Computed values

[PET-OMat-S (machine-learned potential)] tetragonal Co₄Cu₃ (I4/mmm, no. 139): E_f = 0.09 eV atom⁻¹
[r2SCAN] Ba3Sb2P4 (C2/c): mass density = 4.454 g/cm3, mean nearest-neighbour (NN) spacing = 2.729 Å, unit-cell edge length a = 13.77 Å, unit cell dimension b = 12.73 Å, c = 6.635 Å, lattice angle β of the conventional cell = 90.76 deg
[PBEsol] trigonal SnSi₅C₃Ge₃ (P3m1, no. 156): calculated VBM–CBM gap = 0.00 eV
[DD-RSH-CAM] monoclinic K₂I₃Br (C2/m, no. 12): calculated min. direct gap = 4.295 eV
[PBEsol+DMFT] hexagonal Ba₂PtCoSb₂ (P6̄m2, no. 187): maximum long-time d-shell magnetic moment in the paramagnetic phase = 1.778 μB, highest instantaneous on-site magnetic moment of the d electrons = 1.880 μB
[PBEsol] mitrofanovite Pt3Te4 (R-3m), at 0.5 GPa: N(E) within ~0.2 eV of EF = 0.321 states/eV per atom
[PBEsol] tetragonal Ba₄MgO₅ (I4/m, no. 87) (remark: doubtful): electron effective mass m* = 0.70 m_e
[r2SCAN] CSi5 (P-3m1): N(E) within ~0.4 eV of EF = 0.100 states/eV per atom
[PBEsol] rhombohedral Au₃TaS₃Te (R3m, no. 160): softest optical mode frequency at q = 0 (negative if unstable) = 31.03 cm⁻¹
[PBEsol] tetragonal Ta₆AgAu (P4/mmm, no. 123): atomic volume = 17.4 A^3/atom
[SevenNet-0 (machine-learned potential)] orthorhombic Ni₆GaAl₅ (Cmmm, no. 65) (remark: without LO-TO splitting): highest phonon wavenumber at q = 0 (without LO–TO splitting) = 320 cm⁻¹
[rSCAN] NiAg (Pmma): N(E) within ~0.2 eV of EF = 1.028 states/eV per atom, spin polarization near EF = -69.08 %, highest spin moment of any atom = 0.565 μB
[rev-vdW-DF2] trigonal In₅Ga₃Se₈ (P3m1, no. 156), +1% uniaxial strain along [11-20]: E(ε) − E(0) = 0.516 meV per atom, tension-positive uniaxial stress = 0.594 GPa
[r²SCAN+D3(BJ)] triclinic C₇H₇ClO₄ (P1̄, no. 2), at 2 GPa: softest optical mode frequency at q = 0 (negative if unstable) = 53.60 cm⁻¹
[r2SCAN] tetragonal Sc₂MnIr₂NiAl₂ (P4̄m2, no. 115) (remark: doubtful): N(E) within ~0.2 eV of EF = 0.528 states/eV per atom, spin polarization near EF = -14.14 %, modulus of rigidity (Hill average) = 60.30 GPa, E_VRH = 159.6 GPa, c11 = 251.7 GPa, c12 = 59.36 GPa
[PET-OMat-S+D3(BJ) (machine-learned potential)] SiSSe (Ima2): E_f = -0.56 eV atom⁻¹
[PET-MAD-S 1.6+D3(BJ) (machine-learned potential)] tetragonal RuIn₃ (P4₂/mnm, no. 136), -1.5% biaxial strain in the (110) plane: E(ε) − E(0) = 6.147 meV per atom, direction-averaged in-plane stress σip (positive for tension) = -3.126 GPa
[r²SCAN+rVV10] Lu2MoWN6 (R3): strong-absorption edge at α = 10 × 10⁴ cm⁻¹ = 1.931 eV, reflectance R at λ = 589 nm = 42.51 %, refractive index at a wavelength of 589 nm = 4.518, absorption index k at 589 nm = 0.992, refractive index at a wavelength of 193 nm = 2.254, absorption index k at 193 nm = 1.565
[HSE06] cubic WIr₇ (Fm3̄m, no. 225) (remark: doubtful: it includes the strain energy of another functional's geometry): E_f = -0.17 eV atom⁻¹
[rVV10] scheelite-type SrMoO₄ (I4₁/a, no. 88): atomic volume = 14.8 A^3/atom [experimental value: volume = 14.71 Å³/atom (diffraction)]
[RS-DDH] tetragonal Sr₂AlTaO₆ (P4/mmm, no. 123), started as P4/mmm (form 1): calculated VBM–CBM gap = 4.74 eV
[GW (G0W0 from r²SCAN)] monoclinic Hg₂Be₃Se₃Te₂ (Cm, no. 8), +2% uniaxial strain along [010], other dimensions held: calculated min. direct gap = 1.615 eV
[MACE-MPA-0 (machine-learned potential)] rhombohedral RuPd₃GeSi₃ (R3, no. 146): softest optical mode frequency at q = 0 (negative if unstable) = 36.23 cm⁻¹
[PBEsol+DMFT] monoclinic Co₄Ni₃Cu (P2/m, no. 10), -2% uniaxial strain along [010]: maximum long-time d-shell magnetic moment in the paramagnetic phase = 0.994 μB, highest instantaneous on-site magnetic moment of the d electrons = 1.652 μB, m*/m_band = 2.339